Simulation summary

According to PBEsol, Na4GaI2Cl3 (space group Cm) has a mean atomic volume of 26.9 Å3/atom. At the LDA level, Rb3CsO4 (space group #5) shows a mean atomic volume of 21.5 Å3/atom. Measurements on unstrained MoS2 (R3m) find a volume of 17.73 Å³/atom (diffraction). At the SevenNet-0+D3(BJ) (machine-learned potential) level, 3R-MoS2 (space group R3m) (+3% uniaxial strain along [11-20]) shows a mean atomic volume of 17.3 Å3/atom. At the HISS+SOC level, Cu2WV (space group #65) shows a calculated VBM–CBM gap of 0.00 eV. According to GAM, Hf5Se (space group C2/m) has an E_f of -0.01 eV per atom. At the rVV10 level, Cd2Sn2STe2Se (space group #6) (lattice fixed to that of Sn2Ge2STe2Se) (remark: without LO-TO splitting) shows a highest-frequency Γ mode without LO–TO splitting of 187 cm-1. At the AM05 level, In3P2Sb (space group #8) (remark: doubtful: it includes the strain energy of another functional's geometry) shows an E_f of -0.13 eV per atom. Experimentally, TiB (rhombic, Pnma) has a resistivity of 40 μΩ cm. According to r2SCAN, Bf-TiB has an electrical resistivity at 300 K of 15.1 μΩ cm. At the PBEsol level, AlTiIrNb (space group #216) (remark: not the ground state) shows a mean atomic volume of 15.4 Å3/atom. At the PBEsol level, Zn2PdHf (space group #216) shows a mean atomic volume of 15.5 Å3/atom. At the LDA level, Ga2SbBi (space group P-4m2) shows a mean atomic volume of 29.0 Å3/atom. According to HSE06, CaKBr3 (space group #63) (-0.75% equibiaxial strain in (001)) has a mean atomic volume of 32.8 Å3/atom. At the PBEsol level, AgBa2Sb (space group #225) (remark: without LO-TO splitting) shows a highest-frequency Γ mode without LO–TO splitting of 97 cm-1. According to PET-MAD-S 1.6 (machine-learned potential), Ga3InAs4 (space group #115) has an E_f of -0.41 eV per atom. According to PET-OMat-S (machine-learned potential), GaPt2Ti3 (space group #123) (remark: without LO-TO splitting) has a highest-frequency Γ mode without LO–TO splitting of 277 cm-1. At the PET-OMat-S (machine-learned potential) level, Zn3CaO4 (space group #166) shows a stiffness matrix element C44 of 44.38 GPa, a Poisson's ratio (Voigt–Reuss–Hill average) of 0.358, a polycrystalline longitudinal sound velocity of 6.019 km s⁻¹, a shear sound speed (polycrystalline) of 2.827 km s⁻¹ and a Debye temperature derived from elastic moduli of 424.9 K. According to r2SCAN, AlAgGeSe2S2 (space group #5) has a frequency of the highest optical mode at Γ in the computed cell of 437.5 cm-1 and an AgAlGeSe4–AgAlGeS4 mixing energy (I-4 endmembers as reference) of 3.252 meV atom⁻¹. Experimentally, unstrained FePd (CuAu (L1_0) type, ordered, P4/mmm) has an ordered moment of 2.9 μB (for Fe, extrapolated to 0 K, neutron diffraction and magnetization). At the LAK level, FePd (space group I41/amd) (+1% biaxial strain in the (001) plane) shows a D(E) averaged from about 0.2 eV below to about 0.2 eV above EF of 0.851 states/eV per atom, a ⟨vF⟩ of 3.166 10⁵ m/s, a spin polarization ratio near the Fermi energy of -73.86 % and a highest spin moment of any atom of 3.296 Bohr magnetons. According to PBEsol, Pb7Si (space group R3m) has a frequency of the lowest Γ-point optical mode (negative values denote imaginary frequencies) of 13.93 cm-1. According to PBEsol, NiRhSc2 (space group #123) (remark: without LO-TO splitting) has a highest-frequency Γ mode without LO–TO splitting of 309 cm-1. According to r2SCAN, CdTi4 (space group #69) has a ρ_calc of 5.662 g cm⁻³, a nearest-neighbor distance averaged over all atoms of 2.861 angstrom and an average distance d_avg from Cd to the 12 nearest atoms of 3.023 angstrom. According to PBEsol, ReSSe (space group F-43m) has a hole effective mass mh* harmonically averaged over directions of 0.526 m_0, a Voigt–Reuss–Hill shear modulus of 56.10 GPa, a Young's modulus (Voigt–Reuss–Hill average) of 140.7 GPa, a stiffness matrix element C11 of 155.1 GPa, a stiffness matrix element C12 of 65.18 GPa and a stiffness matrix element C44 of 65.03 GPa. At the r2SCAN level, AlNi6Mo (space group #123) shows a D(E) averaged from about 0.2 eV below to about 0.2 eV above EF of 0.756 states/eV per atom. According to PBEsol, LuLiSi2O6 (space group #148) has an E_f of -2.86 eV per atom. According to vdW-DF3-opt1, NbHfAsP (space group #186) (remark: doubtful: it includes the strain energy of another functional's geometry) has an E_f of -0.99 eV per atom. According to PBEsol+D3, AgAuAl2S4 (space group I-4) has an electron effective mass m* of 0.19 m_0. According to HSE06+D3, CO (space group Pnma) (remark: doubtful: two programs disagree under rVV10) has a mean atomic volume of 21.8 Å3/atom. At the r2SCAN level, Cd8PtCu3 (space group #221) shows a ρ_calc of 8.698 g cm⁻³, a nearest-neighbor distance averaged over all atoms of 2.703 angstrom, a lattice parameter a of 6.260 angstrom, an average distance d_avg from Pt to the 8 nearest atoms of 2.746 angstrom and an average distance d_avg from Cu to the 8 nearest atoms of 2.699 angstrom. At the SevenNet-0 (machine-learned potential) level, CuAuCa2P2 (space group #187) (+1% equibiaxial strain in (10-10)) (remark: without LO-TO splitting) shows a highest-frequency Γ mode without LO–TO splitting of 311 cm-1. At the SevenNet-l3i5 (machine-learned potential) level, MoTa4 (space group #166) (+0.75% strain applied along the [11-20] axis) shows an E_strain of 0.239 meV atom⁻¹ and a stress along the uniaxial loading direction (positive for tension) of 0.569 GPa. According to r2SCAN, BaSrCdCl6 (space group Imm2) has a frequency of the lowest Γ-point optical mode (negative values denote imaginary frequencies) of -55.33 cm-1, a mean electronic dielectric constant ε∞ of 3.112 and a direction-averaged n(0) of 1.764. At the OFR2 level, NbZn (space group P4/mmm) shows an E_f of -0.11 eV per atom.